{"formula": "In5P4As", "sg": "R3m", "xc": "WC", "remark": "doubtful: the gap is so narrow that the bands may be crossed or inverted", "calculated VBM–CBM gap [eV]": 0.1}
{"formula": "TiSnO4 (titanium tin oxide)", "sg": "Cmmm", "xc": "HSEsol", "calculated VBM–CBM gap [eV]": 3.2}
{"formula": "HfSSe", "sg": "R3m", "case": "+2% uniaxial strain parallel to [1-100]", "xc": "LDA", "calculated VBM–CBM gap [eV]": 0.2}
{"formula": "shandite-type Co3Sn2S2", "case": "+4.5% biaxial strain parallel to (10-10)", "expt.": "unstrained Co3Sn2S2 (R-3m): band gap = 0 eV (metallic, no gap)", "xc": "optB88-vdW", "calculated VBM–CBM gap [eV]": 0.0}
{"formula": "pyrophanite (MnTiO3)", "sg": "R-3", "case": "+2% uniaxial strain along [0001]", "xc": "SCAN", "calculated VBM–CBM gap [eV]": 1.7}
{"formula": "rock salt caesium iodide", "expt.": "CsI (B2 (CsCl-type), Pm-3m): band gap = 6.3 eV", "xc": "GW (G0W0@PBE)", "calculated VBM–CBM gap [eV]": 5.9}
{"formula": "La2Au4CdGe", "sg": "R-3m", "case": "+1.6% biaxial strain in the (10-10) plane", "xc": "PBE", "calculated VBM–CBM gap [eV]": 0.0}
{"formula": "dipotassium triselenide (K2Se3)", "sg": "Cmc21", "case": "-1% biaxial strain parallel to (010)", "xc": "PBE", "calculated VBM–CBM gap [eV]": 0.7}
{"formula": "ordered MgS0.5Te0.5", "sg": "P3m1", "case": "(11-20) biaxial strain, ε∥ = +2%, ε⊥ = 0", "xc": "PBE", "calculated VBM–CBM gap [eV]": 1.3}
{"formula": "Ag3In2Sn", "sg": "P4/mmm", "case": "+1.5% uniaxial strain along [100]", "xc": "LAK", "calculated VBM–CBM gap [eV]": 0.0}
{"formula": "ordered In0.75Ga0.25Se0.5S0.5", "sg": "P3m1", "xc": "GW (G0W0@PBE)", "calculated VBM–CBM gap [eV]": 1.3}
{"formula": "WMoN2", "sg": "P-6m2", "xc": "r²SCAN", "calculated VBM–CBM gap [eV]": 0.0}